Cd2Cl6Mg [C2/m] | TASK | harmonic average of the effective mass of holes over crystal directions: 1.868 mₑ
Mo3S5TaTe3 [P3m1] | SCAN+rVV10 | N(E) within ~0.4 eV of EF: 0.214 states/eV per atom
CaCl3Li [Cmc21] | r²SCAN+D3(BJ) (remark: doubtful) | harmonic average of the effective mass of holes over crystal directions: 2.498 mₑ
GaAsS4 [I-4] | PBEsol (remark: without LO-TO splitting) | ω_max(Γ): 400 cm-1
Mo5Nb3 [P4/mmm] | optB88-vdW (remark: doubtful: it includes the strain energy of another functional's geometry) | E_form: -0.11 eV per atom
CoCu2Sn4 [C2/m] | PET-OMat-S (machine-learned potential) | minimum optical phonon frequency ω_min at the Γ point (imaginary modes negative): 76.29 cm-1
InV5 [Cmmm] | r²SCAN+SOC | N(E) within ~0.2 eV of EF: 0.749 states/eV per atom
LiNbO3-type zinc tin trioxide | HSE06 | E_form: -1.62 eV per atom
Ag2Bi2O4Se2Zr [I4/mmm] | r2SCAN | average volume per atom: 16.6 Å3/atom
As4SSc5 [I4/mmm] | PBEsol (remark: without LO-TO splitting) | ω_max(Γ): 300 cm-1
CrRu [Pm-3m] | BEEF-vdW | N(E) within ~0.2 eV of EF: 1.576 states/eV per atom | Fermi velocity averaged over the Fermi surface: 2.585 10⁵ m/s | spin polarization around the Fermi energy: 82.54 % | VRH shear modulus G: 53.86 GPa | polycrystalline Young's modulus (Hill): 149.1 GPa | elastic constant C11: 229.6 GPa
Mg2PbSn2Te5 [I4mm], uniaxially strained by +2% along [110] | PBEsol | calculated minimum vertical band gap: 0.555 eV
strontium nitride hydride (Sr2NH) [Fd-3m] | vdW-DF-cx | electron effective mass: 0.62 mₑ
AuCs5O2Se [P4/mmm] | r2SCAN | calculated bandgap: 1.41 eV
HfTi2PdNi3P4 [Pm], at 6 GPa | PBEsol | average volume per atom: 13.5 Å3/atom
Hf6CoGa2 [P-62m], at 16 GPa | r2SCAN | reflectance R at λ = 589 nm: 49.14 % | RI at 589 nm: 3.260 | RI at 193 nm: 1.806
InSc3Zn2 [P4/mmm] | BEEF-vdW (remark: without LO-TO splitting) | ω_max(Γ): 205 cm-1
C40 titanium disilicide | PBEsol | average volume per atom: 13.9 Å3/atom [lab value: TiSi2 (Fddd): volume 14.14 Å³/atom (diffraction)]
Cu2CdSiS4 [Pmn21] | r2SCAN | photon energy at which the absorption coefficient reaches 10 μm⁻¹: 3.016 eV | reflectance R at λ = 589 nm: 23.30 % | RI at 589 nm: 2.863 | absorption index k at 589 nm: 0.091 | RI at 193 nm: 2.162 | absorption index k at 193 nm: 1.493
Ba3Bi4Cu2Mg2 [P-3m1] | LDA | E_form: -0.60 eV per atom
Mn3N [P6322], +0.8% biaxial strain in the (10-10) plane | r2SCAN | average volume per atom: 11.7 Å3/atom
β-Al2TiO5 [Cmcm], -1% uniaxial strain along [001] | r2SCAN | lattice parameter a: 3.610 angstrom | lattice parameter b: 9.358 angstrom | c-axis lattice parameter: 9.568 angstrom | ρ: 3.736 g/cm3 | average nearest-neighbour interatomic distance: 1.852 angstrom | shortest O–neighbor distance in the first coordination shell: 1.826 angstrom [lab value: Al2TiO5 (pseudobrookite, Cmcm): a = 3.6 Å (Cmcm setting, single-crystal X-ray diffraction, on the paper's own axes); unstrained Al2TiO5 (orthorhombic, Cmcm): density 3.67 g/cm³ (298 K)]
Ag2BaCu2EuGe4 [C222] | HISS | N(E) within ~0.2 eV of EF: 0.291 states/eV per atom | spin polarization around the Fermi energy: 0.49 % | maximum site-projected spin moment: 6.968 Bohr magnetons
Co2CuTi3 [P4/mmm], +1.5% shear deformation between [001] and [100] | LDA | N(E) within ~0.2 eV of EF: 1.218 states/eV per atom